Simulation summary

We ran HSE06 on spinel cadmium aluminum selenide and found that its calculated bandgap is 2.47 eV. In experiments on CdAl2Se4 (I-4), the band gap is 3.08 eV (13 K, optical energy gap).